Computed values

crystal & symmetry & system & theory & volume [Å³ per atom] & lab value \\
\hline
ordered PbS₀.₂Se₀.₈ & I4/mmm, tetragonal & biaxially strained by -0.75% in the (110) plane & GFN1-xTB (tight binding) & 25.0 & - \\
sulfur & P3₂21, trigonal & P = 1.5 GPa & PBE+D3(BJ) & 21.4 & S (Fddd) at ambient pressure: volume = 25.52 Å³/atom (diffraction) \\
beta-manganese pyrovanadate & C2/m, monoclinic & biaxially strained by +2% in the (100) plane & r2SCAN & 12.7 & unstrained Mn2V2O7 (C2/m): volume = 12.85 Å³/atom (diffraction) \\
PbSiP₂ & P3m1, trigonal & - & LDA & 25.2 & - \\
platinum monobismuthide & Pm3̄m, cubic & - & PET-OMat-S (machine-learned potential) & 21.8 & PtBi (P63/mmc): volume = 22.13 Å³/atom (diffraction) \\
ordered Sn₀.₅Ge₀.₅ & F4̄3m, cubic & biaxially strained by -1.5% in the (001) plane & GFN1-xTB (tight binding) & 28.0 & - \\
ordered Mg₀.₂Zn₀.₈S & R3m, rhombohedral & - & CHGNet 0.3.0 (machine-learned potential) & 20.8 & - \\
ordered HfSn₀.₅Si₀.₅O₄ & I4̄m2, tetragonal & - & PBEsol & 12.0 & - \\